DFT results

HSE06 predicts that Co4IrTa [F-43m] (remark: doubtful: it includes the strain energy of another functional's geometry) has an E_form of -0.20 eV per atom. PET-OMat-S (machine-learned potential) predicts that Cu2Co [P-3m1] has an E_form of 0.10 eV per atom. r²SCAN predicts that Ga6Ba5 [P-6m2] has an E_form of -0.48 eV per atom. rev-vdW-DF2 predicts that Al5B2N5P2 [R3m] has an E_form of -0.48 eV per atom. GGA-PBEsol predicts that Ni4Ir3RuGe4 [P3m1] has an E_form of -0.17 eV per atom. GGA-PBEsol gives tripotassium hexafluoroaluminate (K3AlF6) [Fm-3m] (relaxed from Fm-3m) an E_form of -3.18 eV per atom. In experiments on K3AlF6 (I41/a), the formation enthalpy is -3358.1 kJ/mol. HSE06 predicts that diiron trisulfide (Fe2S3) [P-31c] has an E_form of -0.30 eV per atom. r²SCAN predicts that Y6OsO12 [R-3] has an E_form of -3.37 eV per atom. LDA predicts that Ni3CuPt6Ru6 [Fmm2] (remark: doubtful: it includes the strain energy of another functional's geometry) has an E_form of 0.10 eV per atom. RPA@r2SCAN gives wurtzite MgTe [P63mc] an E_form of -1.11 eV per atom. Experiment gives it a formation enthalpy of -208 kJ/mol, or -1.08 eV/atom (powder, tabulated experimental enthalpy). GGA-PBEsol gives Cd3Mg3Se4Te2 [P3m1] an E_form of -0.77 eV per atom. PET-MAD-S 1.6 (machine-learned potential) gives Au2RbPSe4 [I222] an E_form of -0.45 eV per atom. r²SCAN predicts that Pd8LuLa3Cd4 [R-3m] has an E_form of -0.70 eV per atom. RPA@r2SCAN gives LiLaS2 [R-3m] (remark: doubtful: it includes the strain energy of another functional's geometry) an E_form of -2.09 eV per atom. TM gives Au3Cu3Pt2 [Pm] (Pm atomic arrangement with 33% mixed pairs) (remark: doubtful: it includes the strain energy of another functional's geometry) an E_form of -0.02 eV per atom. SOGGA11 gives HfZrTiSnS8 [P2/m] (remark: doubtful: it includes the strain energy of another functional's geometry) an E_form of -1.15 eV per atom. r2SCAN+D3(BJ) predicts that SnCdK2Br6 [R3] (remark: doubtful: it includes the strain energy of another functional's geometry) has an E_form of -1.52 eV per atom. LAK gives HfTi3O8 [C222] (remark: doubtful: it includes the strain energy of another functional's geometry) an E_form of -3.53 eV per atom. r²SCAN predicts that CdZn3O4 [R-3m] has an E_form of -1.45 eV per atom. HSE06 predicts that IrTl4S4 [C2/m] has an E_form of -0.22 eV per atom. SevenNet-l3i5 (machine-learned potential) predicts that AgInSe2 [R-3m] has an E_form of -0.33 eV per atom. Experiment gives AgInSe2 (I-42d) a formation enthalpy of -241.8 kJ/mol. HSE06 predicts that ZnTiMg [P4/nmm] has an E_form of -0.08 eV per atom. HSE06 predicts that ZnCuTe2 [P3m1] (remark: doubtful: it includes the strain energy of another functional's geometry) has an E_form of -0.29 eV per atom. HSE06 gives CrW3Zr2 [R-3m] (remark: doubtful: it includes the strain energy of another functional's geometry) an E_form of 0.10 eV per atom.